Computed values

* SrSbAsO6 (P312), (11-20) surface plane, 7.7-Å-thick slab: SCAN+rVV10 calculated smallest direct gap 2.806 eV
* HgP2 (Pna21), (100) surface plane, 19.6-Å-thick slab: GAM calculated smallest direct gap 1.607 eV
* BaAgSbSe3 (P21/m), (010) surface plane, 6.3-Å-thick slab: HISS+SOC calculated smallest direct gap 1.338 eV
* CsClF6 (R-3m): DFT-PBEsol calculated smallest direct gap 3.394 eV
* Ge2SeTe (Pmc21): SCAN calculated smallest direct gap 0.842 eV
* MgZn3O4 (P21/m), (010) surface, 7.5 Å film: DFT-HSE06 calculated smallest direct gap 1.881 eV; vs measured: Mg0.25Zn0.75O (alloy, wurtzite, P63mc): band gap = 3.8 eV (film, 300 K, optical absorption)
* CsAuClF2 (C2/m): HSEsol calculated smallest direct gap 2.708 eV
* MgNiO3 (Pnma): DFT-HSE06 calculated smallest direct gap 1.206 eV
* HgBiAs (R3m), (11-20) surface plane, 10.0-Å-thick slab: optB86b-vdW calculated smallest direct gap 0.590 eV
* K3H2F (Immm): HISS calculated smallest direct gap 5.654 eV
* ZnAlAsSe (R3m), (11-20) surface plane, 8.0-Å-thick slab: HSE12s calculated smallest direct gap 2.900 eV
* Ca4BiTe2Br (I4/mmm), (100) surface plane, 9.4-Å-thick slab: GAM calculated smallest direct gap 1.157 eV
* Li3LaAs2 (P-3m1): HSE12s calculated smallest direct gap 1.313 eV
* ordered Cd0.25Zn0.75S0.5Se0.5 (Cm): DFT-HSE06 calculated smallest direct gap 2.348 eV, hole mass (harmonic mean over directions) 0.380 m_e
* zinc-blende InP (F-43m), (110) surface, 10.4 Å film: DFT-r2SCAN calculated smallest direct gap 1.464 eV; vs measured: bulk InP (zincblende, F-43m): band gap = 1.34 eV (300 K)
* anti-K2NiF4-type K4OBr2, (100) surface plane, 10.2-Å-thick slab: DFT-HSE06 calculated smallest direct gap 2.179 eV
* CdZn2SSe2 (I-4m2): DFT-HSE06 calculated smallest direct gap 2.101 eV
* ZrS2 (R-3m), atomically thin sheet, 3-layer: r2SCAN+D3(BJ) calculated smallest direct gap 1.985 eV
* Li2TlCl3, (010) slab, about 8 Å thick, orientation given in the ordered crystal's axes, with rubidium in place of the outermost thallium: DFT-HSE06 calculated smallest direct gap 5.316 eV
* BaPdTe, (110) film, about 11 Å thick (on the ordered crystal's own axes), with Ca for the outermost Ba: DFT-HSE06 calculated smallest direct gap 1.219 eV
* Zr3N4 (R-3m), (11-20) surface plane, 8.5-Å-thick slab: DFT-PBEsol calculated smallest direct gap 0.912 eV; vs measured: bulk Zr3N4 (cubic Th3P4 type, I-43d): band gap = 1.6 eV (direct; spectroscopy combined with theory, soft X-ray spectroscopy)
* Ac2SiBr2 (P-3m1), atomically thin sheet, 3-layer: DFT (LDA) calculated smallest direct gap 0.346 eV
* BaAgBiSe3 (P21/m), (010) surface plane, 8.5-Å-thick slab: HISS calculated smallest direct gap 2.358 eV
* ordered InSe0.5S0.5 (Imm2), atomically thin sheet, 1 ML: mTASK calculated smallest direct gap 2.990 eV